Computed values

Task: estimate the r2SCAN result for WGeO4 (Pnna) (-0.5% biaxial strain in the (010) plane) (remark: doubtful).
Answer: hole conductivity effective mass (directional harmonic mean) 2.744 mₑ

Q: What does SevenNet-0 (machine-learned potential) give for FeCo2Ni (P4mm)?
A: The mean atomic volume is 10.8 Å3/atom.

Q: What does PBEsol give for a 2D form of CdCl2 (+2% biaxial strain in its plane)?
A: The conduction band minimum below the vacuum level is 4.06 eV.

Q: What does Tersoff (force field) give for ordered Si0.5Ge0.5 (Pmna) (-3% biaxial strain in the (001) plane, other dimensions held)?
A: The elastic strain energy is 25.45 meV atom⁻¹ and the half-trace of the in-plane stress tensor (compression negative) is -6.806 GPa.

Task: estimate the PBEsol result for In4PAs2Sb (Pm).
Answer: enthalpy of formation -0.14 eV per atom

Q: What does PBEsol give for hexagonal CdS?
A: The mean atomic volume is 24.6 Å3/atom.
As measured, it has a volume of 25.12 Å³/atom (diffraction).

Q: What does r2SCAN give for RuAl2 (I4/mmm)?
A: The mean atomic volume is 13.7 Å3/atom.

Q: What does RPBE give for ordered Sc0.5Al0.5N (P4/mmm) (+1% uniaxial strain along [100])?
A: The elastic strain energy is 1.173 meV atom⁻¹ and the uniaxial tensile stress (negative in compression) is 3.820 GPa.

Q: What does PBEsol give for HfAu2 (I4/mmm)?
A: The enthalpy of formation is -0.63 eV per atom.

Q: What does rVV10 give for Ge2Sc2Te5 (P-3m1)?
A: The calculated bandgap is 0.72 eV.

Q: What does PBE0@PBE give for PbCdS2 (P3m1) (at 1 GPa)?
A: The calculated bandgap is 2.47 eV.

Q: What does r2SCAN+D3(BJ) give for Mo3ReS4Se4 (Pm) (-1.2% biaxial strain in the (001) plane)?
A: The mean atomic volume is 18.8 Å3/atom.

Task: estimate the PBEsol result for BiVTe4 (P2/m) (-1.2% biaxial strain in the (001) plane).
Answer: mean atomic volume 28.1 Å3/atom

Task: estimate the LDA result for ordered Mg0.375Zn0.625O (Cm) (-1.5% biaxial strain in the (100) plane).
Answer: average electron effective mass 0.22 mₑ

Task: estimate the vdW-DF-C09 result for MnB2VO6 (R-3) (+3.38% shear strain between [11-20] and [1-100]).
Answer: average DOS within approximately ±0.2 eV of the Fermi level 0.426 states/eV per atom, spin polarization near the Fermi level 100 %, largest single-site spin moment (m_max) 4.058 μ_B, elastic strain energy 3.187 meV atom⁻¹ and τ 3.457 GPa

Task: estimate the MACE-MPA-0+D3(BJ) (machine-learned potential) result for 2H-SnS2 (P-3m1).
Answer: enthalpy of formation -0.55 eV per atom
Experimentally, it has a formation enthalpy of -40 kcal/mol, or -0.578 eV/atom (298 K).